Computed values

| Crystal | Symmetry | Theory | Theoretical energy gap [eV] | measured |
|---|---|---|---|---|
| thallium scandium sulfide TlScS<sub>2</sub> | P6<sub>3</sub>/mmc, hexagonal | DD-r2SCANH with spin-orbit coupling | 1.49 | band gap = 1.51 eV (optical) |
| Cs<sub>2</sub>GeCl<sub>4</sub> | Fmm2, orthorhombic | DD-r2SCANH with spin-orbit coupling | 3.81 | - |